Simulation summary

We ran r2SCAN on Zr2Ni3Al5 [#160] and found that its net magnetic moment is 0.00 μB per atom. We ran HSE06 on KGaTe2 [#122] and found that its calculated least direct gap is 2.13 eV and its calculated band gap with spin-orbit coupling is 1.99 eV. We ran r²SCAN+rVV10 on Zr2PSe2 [R-3m] and found that its formation energy is -1.57 eV per atom. When oxygen incorporated on the nitrogen sublattice in Mg2InSbN4 [#31] is calculated with a hydrogen-like model (on r²SCAN's band mass) (remark: a hydrogen-like estimate), the defect's donor level by HSE06, below the conduction-band bottom is 0.03 eV and the defect's deepest level by HSE06, from the nearer band edge is 0.03 eV. When Sr4Bi6O19 [#197] is calculated with r²SCANh, the calculated band gap is 1.52 eV. We ran r2SCAN on the (11-1) facet of Y2Co3Si5 [#15] and found that its work function is 4.01 eV. We ran r2SCAN on L21 Cu2ZrIn and found that its density is 8.50 g/cm³, its energy above competing phases is -27 meV/atom, its cohesive energy is 4.25 eV/atom and its states at Fermi level is 0.32 per eV per atom. When La7In3 [Immm] is calculated with r²SCAN+rVV10, the net magnetic moment is 0.00 μB per atom. When the (100) facet of W6Fe6C [#227] is calculated with r2SCAN, the surface energy is 2.84 J/m². We ran r²SCAN+rVV10 on Ba3WN4 [#61] and found that its shear modulus is 23 GPa and its Young's modulus is 60 GPa. We ran r2SCAN on skutterudite RhAs3 and found that its volume is 19.2 Å³ per atom. In experiments on it, the volume is 18.86 Å³/atom (diffraction). We ran r2SCAN on Ba3Al2Si3 [#63] and found that its net magnetic moment is 0.00 μB per atom. We ran HSE06 on ordered Mg0.2Zn0.8Se [#82] and found that its calculated least direct gap is 2.70 eV and its calculated band gap with spin-orbit coupling is 2.56 eV. We ran HSE06 on YAlSe3 [#14] and found that its calculated band gap is 2.68 eV. When the (110) facet of Ac3AlSe6 [#36] is calculated with band alignment in G0W0 (on r²SCAN's bands), the ionisation energy by G0W0 at the most stable face is 6.46 eV and the electron affinity by G0W0 is 3.08 eV. We ran RPBE on the (102) surface of CuCd2GaSe4 [I-42m] (remark: relaxed again to a volume 9% larger than its try's) and found that its adsorption energy of C by RPBE is 4.54 eV. When Ti2Si [#140] is calculated with PBEsol, the formation energy is -0.73 eV per atom. When ZnTiN2 [#122] is calculated with HSE06, the calculated least direct gap is 3.70 eV. We ran r2SCAN on the (10-10) facet of Fe6Ge2B [#189] (remark: on (10−10), next to Fe) and found that its energy of H2's fragments side by side in r2SCAN is -1.24 eV. We ran r2SCAN on Fe3Co4 [#139] and found that its shear modulus is 122 GPa and its Young's modulus is 306 GPa. We ran r2SCAN on a neutral gallium vacancy in La3MnGaS7 [#173] (at the Ga-rich extreme) and found that its formation energy is 4.68 eV. When Ba3Fe3TaSi2O14 [P321] is calculated with HSE06, the calculated least direct gap is 4.34 eV, the density is 5.17 g/cm³ and the energy above competing phases is -10 meV/atom. When PdSiSe3 [C2/m] is calculated with r2SCAN, the calculated least direct gap is 1.56 eV. We ran r2SCAN on Nb2Be3Al [#194] and found that its density is 5.25 g/cm³, its energy above competing phases is -4 meV/atom, its cohesive energy is 4.97 eV/atom and its states at Fermi level is 0.47 per eV per atom.